DFT results

With r2SCAN meta-GGA, we obtain for Cu₂LaS₂Te₂Y (space group Pc) an average volume per atom of 22.8 Å³/atom.
With BEEF-vdW, we obtain for CrMo₂N₄W (space group P-6m2) a density of states within about 0.2 eV of the Fermi energy of 0.523 states/eV per atom.
With HSE06 hybrid DFT, we obtain for the (010) surface of Ge3SSeTe (space group Cm) (7.9 Å film) a valence band maximum below the vacuum level of 5.09 eV.
Calculations on ClF₂Na (space group R-3m) with PET-MAD-S 1.6+D3(BJ) (machine-learned potential) yield a formation energy per atom of -1.77 eV/atom.
With r2SCAN meta-GGA, we obtain for the (010) surface of Sc3FeC4 (space group Immm) (6.5 Å film) an E_surf of 2.43 J m⁻².
Calculations on a slab cut parallel to the (10-11) plane of Nb₂Ni₆Ta₅ (ca. 8 Å thick, in the ordered crystal's own setting) with r2SCAN meta-GGA yield a density of states within about 0.2 eV of the Fermi energy of 1.018 states/eV per atom.
Calculations on a manganese atom occupying a silicon lattice site (Mn_Si) in monoclinic Pt₃Si (substituted fraction x = 1/8) with r2SCAN meta-GGA yield a density of states within about 0.4 eV of the Fermi energy of 0.399 states/eV per atom, a spin polarization near EF of 1.96 %, a total magnetization of the cell of 4.942 Bohr magnetons and a max. atomic spin moment ms of 4.151 Bohr magnetons.
With r2SCAN meta-GGA, we obtain for Pd₄Te (space group P-42₁c) a density of states within about 0.2 eV of the Fermi energy of 0.401 states/eV per atom.
With SOGGA, we obtain for Y substituting for Ba in BaFeO3 (space group Pm-3m) (1 in 7) a density of states within about 0.4 eV of the Fermi energy of 0.292 states/eV per atom, a spin polarization near EF of -35.79 %, a total magnetization of the cell of 23.88 Bohr magnetons and a max. atomic spin moment ms of 2.801 Bohr magnetons.
With r2SCAN+rVV10+SOC, we obtain for the (1 1 0) facet of CdS₂Zn (space group Pmn2₁) (d_slab = 6.8 Å) (remark: doubtful: it includes the strain energy of another functional's geometry) an E_surf of 0.52 J m⁻².
With DFT (PBEsol), we obtain for MoSe₁₆Ti₁₁ (space group Pm) a density of states within about 0.4 eV of the Fermi energy of 0.565 states/eV per atom.
Calculations on neutral titanium on the platinum site (Ti_Pt) (site 2 of 2) in Pt₃Se₈Ti (space group P-3m1) (36-atom simulation cell) with rVV10 yield a density of states within about 0.4 eV of the Fermi energy of 0.432 states/eV per atom.
Calculations on the (1 1 0) facet of As₂BK₃ (space group C2/c) (d_slab = 12.6 Å) with DFT (PBEsol) yield an E_surf of 0.24 J m⁻².
With DFT-LDA, we obtain for an atomically thin sheet of PtSSe (space group P-3m1) (thickness of 2 layers) (remark: doubtful) a valence band maximum below the vacuum level of 6.11 eV.
With DFT (PBEsol), we obtain for the (11-20) facet of F₆Ni₂Sr (space group P-31m) (d_slab = 7.8 Å) a valence band maximum below the vacuum level of 5.90 eV.
With CAM-B3LYP, we obtain for an antimony atom occupying a selenium lattice site (Sb_Se) in Ba₃F₃Se (space group R-3) (substituted fraction x = 1/4) (remark: doubtful) a calculated widest band gap in the vicinity of the Fermi level of 2.633 eV.
With DFT (PBEsol), we obtain for the (11-20) facet of CdPb₂STe₂ (space group P-3m1) (d_slab = 10.8 Å) a calculated smallest valence-to-conduction band gap at the same k-point of 0.763 eV.
Calculations on Bi4Y3InO12 (space group P1) with rSCAN yield a calculated energy band gap of 3.48 eV.
Calculations on a cadmium atom occupying a tantalum lattice site (Cd_Ta) in M-yttrium orthotantalate (substituted fraction x = 1/4) with HSE06 hybrid DFT yield a calculated widest band gap in the vicinity of the Fermi level of 3.379 eV, a calculated energy of the lowest unoccupied state relative to the highest occupied state of 0.489 eV, a total magnetization of the cell of 3 Bohr magnetons and a max. atomic spin moment ms of 0.795 Bohr magnetons. In the lab, undoped YTaO4 (C2/c) shows an optical gap of 5.0 eV (single crystal, absorption edge from Tauc plots of polarized transmittance).
With SevenNet-l3i5 (machine-learned potential), we obtain for GaLa₂Te (space group Cmcm) a G_VRH of 15.81 GPa, an aggregate Young's modulus Y (VRH) of 42.57 GPa, a Poisson's ratio (Hill) of 0.347, a polycrystalline longitudinal elastic wave velocity vl of 3.278 km s⁻¹, a polycrystalline transverse sound velocity of 1.587 km s⁻¹ and a Debye temperature ΘD from the average sound velocity of 168.3 K.
Calculations on a niobium atom occupying a palladium lattice site (Nb_Pd) in Pd₂Ti (space group I4/mmm) (substituted fraction x = 1/18) with r2SCAN meta-GGA yield a density of states within about 0.4 eV of the Fermi energy of 0.681 states/eV per atom.
With r2SCAN meta-GGA, we obtain for a neutral Ni vacancy in MoNi3 (space group Pm-3n) (32-atom cell, Ni-rich) a formation energy of 1.40 eV.
Calculations on a neutral missing iridium atom (V_Ir) in CuIrO₅Sr (space group C2/c) (32-atom simulation cell) with BEEF-vdW (remark: doubtful: the cell, or its vacuum, may be too small for this result) yield a density of states within about 0.4 eV of the Fermi energy of 0.703 states/eV per atom, a spin polarization near EF of 7.00 %, a total magnetization of the cell of 1.116 Bohr magnetons and a max. atomic spin moment ms of 0.397 Bohr magnetons.
Calculations on Cd5Se4Te (space group I-4) with r2SCAN+D3(BJ) yield a calculated widest band gap in the vicinity of the Fermi level of 1.069 eV and a calculated energy of the lowest unoccupied state relative to the highest occupied state of 1.069 eV. As measured, CdSe0.8Te0.2 (alloy, P63mc) has a band gap of 1.56 eV (film, optical absorption).
Calculations on a ruthenium atom occupying a cobalt lattice site (Ru_Co) (site 2 of 10) in Co₁₀CuNi (space group P3m1) (10% Ru-doped) with DFT-LDA yield a density of states within about 0.4 eV of the Fermi energy of 1.161 states/eV per atom, a spin polarization near EF of -25.57 %, a total magnetization of the cell of 13.45 Bohr magnetons and a max. atomic spin moment ms of 1.607 Bohr magnetons.
With HSE06 hybrid DFT, we obtain for BaCl₄Pd (space group Pbcn) a calculated energy of the lowest unoccupied state relative to the highest occupied state of 3.104 eV.
With r2SCAN meta-GGA, we obtain for a bismuth atom occupying a silicon lattice site (Bi_Si) (6-fold site) in Pt₂Si₃ (space group P6₃/mmc) (4.17% Bi-doped) a density of states within about 0.4 eV of the Fermi energy of 0.289 states/eV per atom.
With HSE06 hybrid DFT, we obtain for the (001) surface of Gd2S3-type Y2O3 (space group Pnma) (6.4 Å film) a conduction band minimum below the vacuum level of 3.26 eV. In the lab, Y2O3 (Ia-3) shows an electron affinity of 1.84 eV.
With PBEsol+D3(BJ), we obtain for Pb substituting for P in a sheet of LiAlP2S6 (1 in 8) a conduction band minimum below the vacuum level of 6.07 eV.
Calculations on the (0 0 1) facet of rock-salt potassium bromide (space group Fm-3m) (d_slab = 16.4 Å) with WC yield a valence band maximum below the vacuum level of 6.01 eV. As measured, KBr (Fm-3m) has an ionisation energy of 8.37 eV (photoelectric threshold).
Calculations on CoCu₃Ni₂Ru (space group Imm2) with r2SCAN meta-GGA yield a mass per unit volume of 9.624 g/cm^3, a ⟨dNN⟩ of 2.431 angstrom, a cell length a of 2.472 angstrom, a cell length b of 3.662 angstrom, a length of lattice vector c of 17.84 angstrom and an avg. distance from Ni to its 12 NNs of 2.502 angstrom.
With DFT (PBEsol), we obtain for a slab cut parallel to the (100) plane of Au₃Lu (~7 Å thick, outermost Au replaced by Cu) a density of states within about 0.2 eV of the Fermi energy of 0.436 states/eV per atom.